Calculated properties

PBE+D3(BJ) predicts that Mo₄S₃Se₂Te₃ (space group P3m1) has a cell length a of 3.301 angstrom, a lattice constant c of 25.58 angstrom, a ρ_calc of 7.019 g cm⁻³ and a mean nearest-neighbour (NN) spacing of 2.531 angstrom.
DFT-PBEsol predicts that MgZnSiO4 (space group Imma) has an average volume per atom of 9.6 A^3/atom.
DFT-PBEsol predicts that Fe₂NiCu₂ (space group Immm) has a ρ_calc of 8.892 g cm⁻³, a mean nearest-neighbour (NN) spacing of 2.462 angstrom, a cell length a of 2.472 angstrom, a length of lattice vector b of 3.588 angstrom, a lattice constant c of 12.53 angstrom and an avg. NN distance at the Fe site (12 neighbors) of 2.514 angstrom.
DFT-PBE predicts that Fe2CoNi (space group P2/m) (-0.8% biaxial strain in the (100) plane) has a density of states within about 0.2 eV of the Fermi energy of 0.947 states/eV per atom, a spin polarization around the Fermi energy of -67.07 %, a maximum spin magnetic moment on a single atom of 2.606 μB, a strain-induced change in total energy of 2.107 meV/atom and a mean in-plane stress σ∥ (positive = tensile) of -3.400 GPa.
DFT-PBE gives RuCo₅ (space group P3̄m1) (-3.6% biaxial strain parallel to (0001), zero out-of-plane strain) a density of states within about 0.4 eV of the Fermi energy of 1.021 states/eV per atom, a spin polarization around the Fermi energy of -32.90 %, a maximum spin magnetic moment on a single atom of 1.586 μB and a mean in-plane stress σ∥ (positive = tensile) of -23.15 GPa.
DFT-PBEsol predicts that Sr3HfTi2O9 (space group P-3m1) (+3% biaxial strain in the (0001) plane) has an average volume per atom of 12.9 A^3/atom.
DFT-r2SCAN gives Mg2AsH (space group P4/mmm) a C33 of 177.8 GPa, a C44 of 27.40 GPa, a ν_VRH of 0.215, a longitudinal sound velocity vl (polycrystalline) of 6.240 km s⁻¹, an aggregate shear-wave velocity VS of 3.759 km s⁻¹ and a Debye temperature from elastic constants of 490.0 K.
DFT-PBE gives w-InN (-2.25% (112̄0) biaxial strain) (remark: without LO-TO splitting) a highest Γ-point phonon frequency of 556 cm⁻¹. Experimentally, InN (F-43m) has a highest zone-centre phonon of 457 cm⁻¹ (film, Raman scattering).